Simulation summary

Formula & Symmetry & Case & observed & Method & Remark & Result \\
\hline
HgZnTe2 & P3m1, No. 156 & - & - & Stillinger-Weber (force field) & without LO-TO splitting & top zone-centre optical mode 269 cm-1 \\
La4N2S3 & C2/c, No. 15 & - & - & TASK & - & theoretical minimum direct band gap 2.878 eV \\
SiO2 & R32, No. 155 & - & SiO2 (P3121): volume 12.56 Å³/atom (diffraction) & HSE06 & - & cell volume per atom 16.0 Å³/atom \\
Ir2Ag5 & C2/m, No. 12 & - & - & vdW-DF3-opt2 & - & cell volume per atom 16.4 Å³/atom \\
TiZn2Ga & P4/mmm, No. 123 & - & - & PET-OMat-S (machine-learned potential) & - & c44 67.85 GPa; VRH Poisson's ratio 0.242; aggregate compressional wave velocity VP 5.080 km/s; vt (polycrystal) 2.964 km/s; ΘD (elastic) 395.8 K \\
Sc2S3 & Immm, No. 71 & - & - & PET-OMAD-S (machine-learned potential) & - & Hill-averaged shear modulus GH 30.08 GPa; modulus of elasticity (Hill average) 71.79 GPa; VRH Poisson's ratio 0.193; aggregate compressional wave velocity VP 5.147 km/s; vt (polycrystal) 3.174 km/s; ΘD (elastic) 379.7 K \\
MgYZn2Pb & I-4m2 & - & - & HSE06 & - & DOS within ~0.2 eV of EF 0.190 states/eV per atom; Hill-averaged shear modulus GH 34.75 GPa; modulus of elasticity (Hill average) 87.36 GPa; c11 93.73 GPa; c12 50.87 GPa; c13 33.11 GPa \\
Cd4MgTe5 & R-3m, No. 166 & - & - & HSE06 & - & DOS within ~0.2 eV of EF 0.272 states/eV per atom \\
HgSiAsH & P3m1 & - & - & r²SCAN+rVV10 & - & mass density 5.624 g cm⁻³; average nearest-neighbor distance 2.096 Å; a-axis lattice constant 3.634 Å; mean distance between the arsenic site and the 3 closest atoms 2.354 Å \\
BaCa2Ta2O8 & R3m, No. 160 & - & - & WC & - & E_f -3.05 eV per atom \\
SrAuSi & P63/mmc & - & - & PET-OMat-S (machine-learned potential) & - & Hill-averaged shear modulus GH 28.65 GPa; modulus of elasticity (Hill average) 74.24 GPa; c11 121.3 GPa; c12 60.24 GPa; c13 32.89 GPa; c33 76.53 GPa \\
Hf2TiN2 & R-3m, No. 166 & - & - & PBEsol & - & B0 207 GPa \\
Sn3Pb2Si3 & Amm2, No. 38 & - & - & MACE-MPA-0 (machine-learned potential) & - & B0 38 GPa \\
GaGeSb & P-3m1 & - & - & SevenNet-l3i5 (machine-learned potential) & - & c44 16.36 GPa; VRH Poisson's ratio 0.328; Vickers hardness predicted by an empirical model 2.432 GPa; aggregate compressional wave velocity VP 3.432 km/s; vt (polycrystal) 1.738 km/s; ΘD (elastic) 192.4 K \\
MoSi2-type Au2Al & - & +1.6% uniaxial strain parallel to [110] & - & HSE06 & - & DOS within ~0.2 eV of EF 0.210 states/eV per atom; average Fermi velocity 13.04 10⁵ m/s; E(ε) − E(0) 1.069 meV/atom; stress along the uniaxial loading direction (positive for tension) 1.230 GPa \\
CdGa2S3Se & P1, No. 1 & - & - & HSE06 & - & electron band mass 0.21 m_e \\
B3N2Sb & P-4m2, No. 115 & - & - & vdW-DF3-opt1 & - & DOS within ~0.4 eV of EF 0.192 states/eV per atom \\
CoSiN2 & P63/mmc & - & - & HSE06 & - & E_f 0.35 eV per atom \\
Mg3Hg2Se5 & I-4m2, No. 119 & - & - & HSE06 & - & cell volume per atom 27.6 Å³/atom \\
SrBaO4 & C2/m, No. 12 & - & - & r2SCAN & - & mass density 5.243 g cm⁻³; average nearest-neighbor distance 1.868 Å; a-axis lattice constant 7.742 Å; b lattice parameter 3.655 Å; lattice parameter c 7.370 Å; β angle of the conventional unit cell 118.6 degrees \\
Li2Bi2O2SSe & P4mm, No. 99 & - & - & r²SCAN+rVV10 & - & theoretical minimum direct band gap 1.889 eV \\
CsLiGa2S4 & I-4 & - & - & PBEsol & - & theoretical band gap 1.99 eV \\
Ba4CaS5 & I4/mmm, No. 139 & - & - & r2SCAN & - & electron band mass 0.47 m_e \\
Zr6C3N2 & C2/m, No. 12 & - & - & PBEsol & - & bulk resistivity at room temperature 20.3 μΩ-cm \\
MgS2 & Pa-3, No. 205 & -2% isotropic strain within the (001) plane & - & r2SCAN & - & frequency of the lowest Γ-point optical mode (negative values denote imaginary frequencies) 124.7 cm-1; average lattice thermal conductivity at 300 K 12.42 W m⁻¹ K⁻¹; direction-averaged lattice contribution to the thermal conductivity at 300 K with every element isotopically pure 12.73 W m⁻¹ K⁻¹ \\
Li2AlRhO4 & P2/m & - & - & SevenNet-0 (machine-learned potential) & - & Hill-averaged shear modulus GH 57.27 GPa; modulus of elasticity (Hill average) 148.2 GPa; VRH Poisson's ratio 0.293; aggregate compressional wave velocity VP 6.419 km/s; vt (polycrystal) 3.471 km/s; ΘD (elastic) 553.0 K \\
NaInI4 & I-4, No. 82 & - & - & LMBJ & doubtful & electron band mass 3.53 m_e \\
Cd5S3Te2 & I-4m2, No. 119 & uniaxial [001] strain of -2.25%, laterally clamped & - & r2SCAN & - & frequency of the lowest Γ-point optical mode (negative values denote imaginary frequencies) 26.04 cm-1 \\
AlB3N3P & R3m, No. 160 & - & - & r²SCAN-L & - & cell volume per atom 8.6 Å³/atom \\
Ga4AlBN6 & R3, No. 146 & -2% uniaxial strain parallel to [0001] & - & PBEsol & - & theoretical band gap 2.80 eV \\
ScS & P-6m2, No. 187 & - & - & PBEsol & - & DOS within ~0.2 eV of EF 1.333 states/eV per atom; average Fermi velocity 2.240 10⁵ m/s; Hill-averaged shear modulus GH 67.20 GPa; modulus of elasticity (Hill average) 166.5 GPa; c11 165.9 GPa; c12 69.91 GPa \\
NaKTe & F-43m, No. 216 & - & - & PET-MAD-S 1.6 (machine-learned potential) & - & frequency of the lowest Γ-point optical mode (negative values denote imaginary frequencies) 107.6 cm-1 \\